{"compound": "Ge4Sb2S7", "space_group": "No. 166", "system": "under uniaxial strain of -3% in the [1-100] direction", "method": "rev-vdW-DF2", "average volume per atom [Å³ per atom]": 21.3}
{"compound": "Au2InBi3", "space_group": "P4/mmm", "method": "r²SCAN+D4", "remark": "doubtful", "N(E) within ~0.2 eV of E_F [states/eV per atom]": 0.427}
{"compound": "C4H5NO3", "space_group": "P212121", "system": "at 1 GPa", "method": "r²SCAN+rVV10", "average volume per atom [Å³ per atom]": 8.3, "measured": "C4H5NO3 (P212121) at ambient pressure: volume 9.41 Å³/atom (133 K, diffraction)"}
{"compound": "Pb4CdS2Se3", "space_group": "No. 166", "system": "lattice fixed to that of Pb4MgS2Se3", "method": "DFT (PBEsol)", "C33 [GPa]": 87.55, "C44 [GPa]": 36.72, "Poisson's ratio (Hill)": 0.314, "polycrystalline P-wave velocity [km s⁻¹]": 3.503, "transverse sound velocity v_t of the polycrystalline aggregate [km s⁻¹]": 1.825, "Debye temperature from elastic wave velocities [K]": 205.9}
{"compound": "ZrVSi2O7", "space_group": "No. 5", "system": "spin polarization neglected", "method": "revTPSS", "remark": "doubtful: it includes the strain energy of another functional's geometry", "ΔE with respect to the FM-initialized state [meV per V atom]": 1307}
{"compound": "RbKMgSnTe4", "space_group": "No. 89", "method": "MACE-MPA-0 (machine-learned potential)", "formation energy [eV atom⁻¹]": -0.76}
{"compound": "YNi2TaO6", "space_group": "No. 146", "method": "DFT (PBEsol)", "softest optical mode frequency at q = 0 (negative if unstable) [cm-1]": 146.7}
{"compound": "C10H8As3O6Nb", "space_group": "No. 5", "method": "HSE06+D3", "calculated band-gap energy [eV]": 2.78}
{"compound": "Ga5Al3N7As", "space_group": "No. 156", "method": "r²SCAN+rVV10", "formation energy [eV atom⁻¹]": -0.89}
{"compound": "Y2FeC", "space_group": "Immm", "system": "-0.5% biaxial strain in the (001) plane", "method": "PBEsol+DMFT", "highest long-lived on-site d-electron moment in the paramagnetic (PM) phase [μB]": 0.664, "largest instantaneous d-shell magnetic moment [μB]": 1.866, "quasi-particle mass in units of the bare band mass": 1.603}
{"compound": "Mg2MnCl6", "space_group": "C2/m", "system": "spins alternating (001) planes", "method": "rev-vdW-DF2", "magnetic moment per atom [μ_B/atom]": 0.00}
{"compound": "Hg2Sn2STe3", "space_group": "No. 47", "method": "MACE-MPA-0 (machine-learned potential)", "formation energy [eV atom⁻¹]": -0.20}